Fe4Ni5(1 0 0) surface (space group I4/mmm), 3.8 Å thin film | HISS | calculated VBM–CBM gap 0.00 eV
Al5As3Se3 (space group Pmm2) | WC | calculated VBM–CBM gap 1.11 eV
ScAu4 (space group I4/m), (001) surface, 6.0 Å film | HSE06 | calculated VBM–CBM gap 0.00 eV
AlGaO3 (space group P61) | r2SCAN | calculated VBM–CBM gap 4.11 eV [measured: AlGaO3 (alloy, R-3c): band gap 6.45 eV (film, XPS energy-loss onset)]
orthorhombic calcium metaplumbate(1 0 0) surface, 5.9 Å thin film | HSE06 | calculated VBM–CBM gap 2.35 eV
thortveitite-type calcium pyroarsenate(1 1 0) surface, 11.1 Å thin film | r2SCAN (remark: doubtful: the cells may differ in a second way, such as a distortion that only some of them made, so their differences needn't come from the stated change) | calculated VBM–CBM gap 4.52 eV
Hf2NiAg3 (space group P4mm) | HSE06 | calculated VBM–CBM gap 0.00 eV
Mg2B (space group C2/m), (100) surface, 10.8 Å film | HSE06 | calculated VBM–CBM gap 0.00 eV
lutetium orthovanadate(0 0 1) surface (space group P2/c), 10.1 Å thin film | HSE06 | calculated VBM–CBM gap 3.83 eV [measured: bulk LuVO4 (I41/amd): band gap 3.76 eV (optical absorption)]
BaBiO6Rh(11-20) surface (space group P312), 10.8 Å thin film | PBEsol (remark: doubtful: the gap is so narrow that the bands may be crossed or inverted) | calculated VBM–CBM gap 0.10 eV
CrSi2-type niobium digermanide(0001) surface, 13.5 Å thin film | HSE12 | calculated VBM–CBM gap 0.00 eV [measured: bulk NbGe2 (P6222): band gap 0 eV (a metal, no gap)]
ordered InTe0.75S0.25 (space group Fmm2) | HSE06 | calculated VBM–CBM gap 0.37 eV